Calculated properties

## OsSb2 (Pnnm)
r2SCAN, corrected for spin-orbit coupling results
ΔHf: 0.0 eV atom⁻¹
lab value: formation enthalpy = -22.2 kJ/mol (powder, high-temperature direct synthesis calorimetry)

## body-centered tetragonal In
HSE06+D3 results
average volume per atom: 25 Å3/atom
lab value: volume = 25.49 Å³/atom (diffraction)